DFT results

| Crystal | Symmetry | System | lab value | Functional | Remark | Result |
|---|---|---|---|---|---|---|
| SnHfSi2O8 | Cmmm | neutral Hf_Si center, pure-element reservoirs, 24-atom supercell | - | MACE-MPA-0 (machine-learned potential) | - | defect formation energy -2.08 eV |
| MnPbNa2Br6 | R3 | neutral v_Br center (site 2 of 2), pure-element reservoirs, 30-atom supercell | - | r²SCAN+rVV10 | doubtful: it includes the strain energy of another functional's geometry | defect formation energy 3.50 eV |
| GaAl2N3 | I-4m2 | (100) surface, 9.4 Å film | GaAl2N3 (alloy, P63mc): band gap 4.87 eV (film, optical transmittance and reflectance) | HISS | - | calculated smallest direct gap 4.417 eV |
| Ta2SrBa3O9 | P-3m1 | Rb_Ba center (12-fold site), x_Rb = 11.1% | - | r2SCAN | - | lattice constant a 6.000 Å; lattice constant c 7.438 Å; mean distance from the doped site to its 12 nearest neighbours 3.069 Å; change in volume per atom -0.494 % |
| GeSi5C5Sn | Pm | Bi_Sn center, on 1 of 4 sublattice sites | - | SG4 | doubtful: it includes the strain energy of another functional's geometry | substitution energy 2.42 eV |
| AuCs5O2Se | P4/mmm | - | - | HSE06 | - | calculated widest gap near the Fermi level 2.233 eV; calculated gap between filled and empty levels 2.233 eV |
| Al4CuNi2 | C2/m | - | - | r2SCAN | doubtful | density of states within about 0.4 eV of the Fermi level 0.304 states/eV per atom |
| In4ZnPd(101) | P4/mmm | 14.8 Å thin film | - | PBEsol | - | density of states within about 0.2 eV of the Fermi level 0.421 states/eV per atom |
| CoCuCsS2(100) | I-4m2 | 7.7 Å thin film | - | r2SCAN | doubtful: it includes the strain energy of another functional's geometry | surface energy 0.40 J/m² |
| RhMoNb14 | P4/mmm | neutral v_Nb center (site 1 of 5), pure-element reservoirs, 32-atom supercell | - | r2SCAN | - | defect formation energy 3.17 eV |
| FeCaBa2O6 | Fm-3m | - | - | PBEsol | - | density of states within about 0.4 eV of the Fermi level 0.549 states/eV per atom; spin polarisation near the Fermi level -41.53 %; largest spin moment on one atom 2.199 μB |
| SnAuAs | P3m1 | Al_Sn center, on 1 of 9 sublattice sites | - | HSE06 | - | density of states within about 0.4 eV of the Fermi level 0.386 states/eV per atom |
| LiNbO3-type SnZnO3 | - | Ir_Sn center, on 1 of 8 sublattice sites | - | r2SCAN | - | lattice constant a 5.264 Å; lattice constant c 13.96 Å; mean distance from the doped site to its 6 nearest neighbours 2.026 Å; change in volume per atom -0.671 % |
| Ru | R-3m | (0001) surface, 10.7 Å film | Ru (hcp, P63/mmc): work function 5.4 eV (single crystal, (0001) face) | HSE06 | - | work function 5.07 eV |
| Be3Zn3Si5GeAs12 | P1 | - | - | PBEsol | - | volume 20.2 Å³ per atom |
| In4AgAu | P4/mmm | - | - | vdW-DF3-opt2 | - | density of states within about 0.4 eV of the Fermi level 0.347 states/eV per atom |
| Zn25Fe2Se27 | R3m | far pair | - | r²SCAN+rVV10 | doubtful: it includes the strain energy of another functional's geometry | interaction energy of the pair (negative for attraction) -0.030 eV |
| BeZn3O4 | Pmn21 | Cd substituting for Zn (site 2 of 2), 1 in 12 | - | r²SCAN+D4 | - | calculated widest gap near the Fermi level 2.043 eV; calculated gap between filled and empty levels 2.043 eV |
| MoWTaP3 | R3 | Ti_Ta center, on 1 of 4 sublattice sites | - | GAM | - | density of states within about 0.4 eV of the Fermi level 0.424 states/eV per atom |
| PtTiS3Se | P3m1 | P_S center (site 3 of 3), on 1 of 12 sublattice sites | - | GFN1-xTB (tight binding) | doubtful: it relaxed to a cell whose proportions differ from the given one's by over 8% | calculated gap between filled and empty levels 0.000 eV |
| dhcp FeH(11-20) | - | 6.5 Å thin film | - | HSE06 | doubtful: it includes the strain energy of another functional's geometry | surface energy 1.35 J/m² |
| TcLiF6 | Fm-3m | neutral v_Tc center, simulation box of 32 atoms | - | r²SCAN-L | - | density of states within about 0.4 eV of the Fermi level 1.434 states/eV per atom |
| VCuK2Se4(100) | Fddd | 4.2 Å thin film | - | HISS | - | ionization potential 5.29 eV |
| Co2Nb(10-10) | P63/mmc | 8.2 Å thin film | - | HSE06 | doubtful | work function 4.02 eV |